Simulation summary

Experimentally, ZnSnP2 (I-42d) at ambient pressure has a band gap of 1.67 eV (295 K, band-to-band photoluminescence). Calculations on chalcopyrite-type ZnSnP2 (at 3 GPa) with M06-HF yield a computed smallest direct gap of 5.784 eV.

With GGA-PBEsol, we obtain for GaAl3AsSb3 (R3m, no. 160) (ε_[1-100] = -1.5%, uniaxial) (remark: without LO-TO splitting) a highest zone-center phonon of 353 cm⁻¹.

In the lab, GeO2 (P3221) shows a highest zone-centre phonon of 960 cm⁻¹ (Raman). Calculations on hexagonal GeO2 with PET-OMAD-S (machine-learned potential) (remark: without LO-TO splitting) yield a highest zone-center phonon of 898 cm⁻¹.

With r2SCAN+D3(BJ)-ATM, we obtain for Zr4InO2S (P-6m2, no. 187) a volume of 15.8 Å³ per atom.

Calculations on Fe2Mn5CoAl4 (I4mm, no. 107) with r2SCAN meta-GGA yield a density of 5.813 g/cm³, a mean distance to the nearest neighbour of 2.541 Å, a lattice constant a of 4.204 Å, a lattice constant c of 17.88 Å, a mean distance from Co to its 8 nearest neighbours of 2.511 Å and a mean distance from Mn to its 8 nearest neighbours of 2.592 Å.

With GGA-PBEsol, we obtain for InGaB2P4 (Amm2, no. 38) a bulk modulus of 107 GPa.

With HSE06 hybrid DFT, we obtain for Sr2PdPtAg2Ge4 (C222, no. 21) a computed band gap of 0.00 eV.

With DFT-LDA, we obtain for In2B4As3N3 (P3m1) a formation energy of -0.28 eV per atom.

With GGA-PBEsol, we obtain for Mg5Pd (P4/mmm, no. 123) (remark: without LO-TO splitting) a highest zone-center phonon of 274 cm⁻¹.

With HSE06 hybrid DFT, we obtain for PdInSn (P63mc, no. 186) a density of states within about 0.2 eV of the Fermi level of 0.296 states/eV per atom.

Calculations on Sr3Al2Se6 (I4/mmm, no. 139) with MACE-MPA-0 (machine-learned potential) yield a formation energy of -1.42 eV per atom.

With HSE06 hybrid DFT, we obtain for Nb2Pt (I4/mcm, no. 140) a volume of 17.5 Å³ per atom.

With r2SCAN meta-GGA, we obtain for Ga3Al3P2Bi4 (P3m1) a density of 5.894 g/cm³, a mean distance to the nearest neighbour of 2.556 Å, a lattice constant a of 4.267 Å, a lattice constant c of 21.23 Å and a mean distance from the Bi site to its 4 nearest neighbours of 2.695 Å.

Calculations on NaGaSSe (I212121, no. 24) with SevenNet-0 (machine-learned potential) yield a shear modulus (Hill average) of 8.52 GPa, a Young's modulus (Hill average) of 23.29 GPa, a Poisson's ratio (Hill average) of 0.366, a longitudinal speed of sound in a polycrystal of 3.471 km/s, a transverse speed of sound in a polycrystal of 1.595 km/s and an elastic Debye temperature of 182.4 K.

With HSE06 hybrid DFT, we obtain for ordered AlP0.5Sb0.5 (R3m, no. 160) (biaxial ε∥ = -4.5%, (10-10) plane) a computed smallest direct gap of 0.651 eV.

With GGA-PBEsol, we obtain for infinite-layer CaCuO2 (ε_[100] = +1%, uniaxial) a lowest optical phonon at the zone centre (negative if imaginary) of 111.1 cm⁻¹.

Calculations on Li2CdSnSe2Te2 (C2, no. 5) with AM05 yield a volume of 29.1 Å³ per atom.

With r2SCAN+D4, we obtain for LiSb3O4I2 (Amm2) a mean electronic relative permittivity of 6.756 and a long-wavelength refractive index (mean over directions) of 2.599.

Calculations on PoAlGaSe4 (I-4, no. 82) with SCAN+rVV10 yield a hole mass (harmonic mean over directions) of 0.729 m_e.

With r2SCANh, we obtain for Cs2NaInI4 (P2/m) (+2% biaxial strain in the (001) plane) a computed smallest direct gap of 3.698 eV.

Calculations on TeSe2 (C2/m, no. 12) (+2% axial strain along [001] at fixed cross-section) with HSE06+D3(BJ) (remark: doubtful: it relaxed to a cell whose proportions differ from the given one's by over 8%) yield a computed smallest direct gap of 0.737 eV, an energy relative to the unstrained cell of 3.223 meV/atom and a uniaxial stress, positive in tension of 2.011 GPa.

Calculations on GaAl2N3 (P63mc, no. 186) (at 4 GPa) with GGA-PBEsol yield a lowest optical phonon at the zone centre (negative if imaginary) of 86.18 cm⁻¹, a mean lattice thermal conductivity at 300 K of 160.9 W/(m K), a lattice thermal conductivity across the c axis at 300 K of 194.8 W/(m K), a lattice thermal conductivity along the c axis at 300 K of 93.26 W/(m K) and a mean lattice thermal conductivity at 300 K with a single isotope of each element of 169.0 W/(m K).

Calculations on TeAsCl (P63mc, no. 186) (ε_[1-100] = +2.4%, uniaxial) with r2SCAN+D3(BJ) yield a volume of 27.1 Å³ per atom.

Calculations on ZrPtS3Se (Cm, no. 8) with r2SCAN+rVV10 (remark: without LO-TO splitting) yield a highest zone-center phonon of 379 cm⁻¹.

Calculations on SnSi2Ge3 (Cm, no. 8) with GFN1-xTB (tight binding) yield a bulk modulus of 74 GPa.

With r2SCAN meta-GGA, we obtain for KSnAs (P3m1, no. 156) a formation energy of -0.49 eV per atom.

When unstrained CuSbS2 (Pnma) is measured, the thermal conductivity is 1.5 W/(m K) (300 K). With PET-OMat-S (machine-learned potential), we obtain for chalcostibite CuSbS2 (Pnma, no. 62) (ε_[001] = +1%, uniaxial) a mean lattice thermal conductivity at 300 K of 2.363 W/(m K) and a mean lattice thermal conductivity at 300 K with a single isotope of each element of 2.369 W/(m K).

Calculations on Tl2H2TeSe (P-1, no. 2) with HSE06+D3 yield a computed band gap of 1.00 eV.

With evGW0@r2SCAN, we obtain for AlTe (R-3m, no. 166) (biaxial ε∥ = +1.5%, (0001) plane) a computed smallest direct gap of 2.336 eV.

With PBEsol+U, we obtain for CsCuTe (P63/mmc) a volume of 33.5 Å³ per atom.

Calculations on BSeF (Amm2, no. 38) with r2SCAN+D3(BJ) yield an electron effective mass of 0.61 electron masses.

With DFT-LDA, we obtain for GaBr2I (P-1, no. 2) a computed smallest direct gap of 2.412 eV.